uranyl peroxide in I4/mmm
functional: r2SCAN+rVV10
volume per atom: 13.6 Å³/atom

PtSrBa in R3m
functional: r²SCAN
volume per atom: 42.2 Å³/atom

NiSmGe in I4$_1$md
functional: PBEsol
volume per atom: 19.0 Å³/atom

SrTiRh in P4/nmm
functional: r²SCAN
volume per atom: 26.4 Å³/atom

Ni$_3$Gd$_5$ in I4/mcm
functional: r²SCAN
volume per atom: 23.0 Å³/atom

Pd$_3$Ca in Pm-3m
functional: r²SCAN
volume per atom: 17.1 Å³/atom

ScOF in Pca21
functional: r²SCAN
volume per atom: 11.2 Å³/atom
measured: ScOF (P21/c): volume = 11.46 Å³/atom (diffraction)

potassium nitrite in P2$_1$/c
functional: r2SCAN+rVV10
volume per atom: 15.3 Å³/atom
measured: KNO2 (Cm): volume = 18.41 Å³/atom (diffraction)